{"compound": "CaP4SrZn4", "space_group": "C2/m", "system": "(010) face, 4.0 Å slab", "method": "HSE06@PBE", "electron affinity [eV]": 2.45}
{"compound": "CsF6GeRb", "space_group": "F-43m", "method": "SevenNet-0 (machine-learned potential)", "volume [Å³ per atom]": 20.2}
{"compound": "tetradymite-type Sb2SeTe2", "method": "HSEsol", "remark": "doubtful: the step to a band edge, which was taken from another method's bands, may not hold here", "calculated band gap [eV]": 0.00, "experiment": "band gap = 0.34 eV (296 K, optical transmission)"}
{"compound": "Mg2S3Se3Zn4", "space_group": "P3m1", "system": "point defect Al_Zn (site 2 of 4), 1 in every 12 substituted", "method": "r2SCAN meta-GGA", "lattice constant a [Å]": 3.984, "lattice constant c [Å]": 19.59, "mean distance from the doped site to its 4 nearest neighbours [Å]": 2.346, "change in volume per atom [%]": 1.183}
{"compound": "CTaW2", "space_group": "R-3m", "method": "r2SCAN meta-GGA", "density of states within about 0.4 eV of the Fermi level [states/eV per atom]": 0.523}
{"compound": "MgCu2-type Al2Sr", "system": "neutral point defect v_Sr, 48-atom supercell, Sr-rich conditions", "method": "GGA-PBEsol", "remark": "doubtful", "formation energy [eV]": 1.98}
{"compound": "Hf5N6Nb", "space_group": "C2/m", "system": "(100) face, 9.5 Å slab", "method": "GGA-PBEsol", "density of states within about 0.2 eV of the Fermi level [states/eV per atom]": 0.501}
{"compound": "PtRu", "space_group": "P-6m2", "system": "(11-20) face, 5.5 Å slab", "method": "GGA-PBEsol", "density of states within about 0.2 eV of the Fermi level [states/eV per atom]": 1.679}
{"compound": "alpha-Ga", "system": "(010) face, 15.3 Å slab", "method": "PW91", "remark": "doubtful: it includes the strain energy of another functional's geometry", "surface energy [J/m²]": 0.80, "experiment": "Ga (Cmce): mean surface energy = 0.77 J/m² (293 K)"}
{"compound": "In2PSb", "space_group": "R3m", "system": "point defect C_P, dopant: C, 14.3%", "method": "GGA-PBE", "lattice constant a [Å]": 4.363, "lattice constant c [Å]": 21.97, "mean distance from the doped site to its 4 nearest neighbours [Å]": 2.269, "change in volume per atom [%]": -3.560}
{"compound": "Cl4N4SnTiZr2", "space_group": "Fmm2", "system": "two-dimensional crystal, 1L nanosheet", "method": "DFT-LDA", "electron affinity [eV]": 5.54}
{"compound": "AlCo2Cu2", "space_group": "I4/mmm", "system": "(001) face, 21.9 Å slab", "method": "GGA-PBE", "surface energy [J/m²]": 1.52}
{"compound": "β-Si3N4", "space_group": "P63/m", "system": "(0001) surface, 5.8 Å film", "method": "RPBE+D3", "ionization potential [eV]": 5.76}
{"compound": "vacancy-ordered double perovskite Cs2HfI6", "system": "neutral point defect v_Cs, 36-atom simulation cell", "method": "revPBE", "largest spin moment on one atom [μB]": 0.041}
{"compound": "tetragonal InTe2Tl", "method": "GGA-PBE", "elastic constant C44 [GPa]": 10.55, "Poisson's ratio (Hill average)": 0.268, "longitudinal speed of sound in a polycrystal [km/s]": 2.219, "transverse speed of sound in a polycrystal [km/s]": 1.249, "elastic Debye temperature [K]": 127.3, "experiment": "Debye temperature = 148 K (TlSe type)"}
{"compound": "Sn5C4Ge", "space_group": "R3m", "method": "r2SCAN meta-GGA", "volume [Å³ per atom]": 18.2}
{"compound": "TaNbC", "space_group": "P3m1", "system": "(11-20) surface, 6.2 Å film", "method": "PET-OMAD-S (machine-learned potential)", "surface energy [J/m²]": 3.38}
{"compound": "beta-Ga2Se3", "space_group": "Cc", "method": "HSE06@PBE", "calculated smallest direct gap [eV]": 1.951, "experiment": "band gap = 1.98 eV (β, 300 K, electrical)"}
{"compound": "C40 NbSi2", "space_group": "P6222", "system": "(0001) face, 6.6 Å slab", "method": "DFT-LDA", "calculated band gap [eV]": 0.00, "experiment": "bulk NbSi2 (P6222): band gap = 0 eV (a metal, no gap)"}
{"compound": "GaN3Sc2", "space_group": "Cmc21", "system": "(100) face, 16.1 Å slab", "method": "HSE06 hybrid DFT", "electron affinity [eV]": 1.54}
{"compound": "AsGa3PSb", "space_group": "P3m1", "system": "(11-20) face, 4.1 Å slab", "method": "GGA-PBE", "ionization potential [eV]": 5.04}
{"compound": "FeNi", "space_group": "Cccm", "system": "(001) face, 3.7 Å slab", "method": "GGA-PBE", "mean distance to the nearest neighbour [Å]": 2.363, "distance between the film's outermost nuclei [Å]": 2.359, "shortest distance between two atoms [Å]": 2.308}
{"compound": "Pb3S2Se", "space_group": "P-3m1", "system": "(11-20) face, 6.3 Å slab", "method": "GGA-PBE", "work function [eV]": 4.19}
{"compound": "TiSiN2O", "space_group": "P1", "system": "neutral N vacancy (next to 1 Si and 2 Ti), 30-atom cell", "method": "DFT-LDA", "net spin moment of the cell [μB]": 0.999, "largest spin moment on one atom [μB]": 0.391}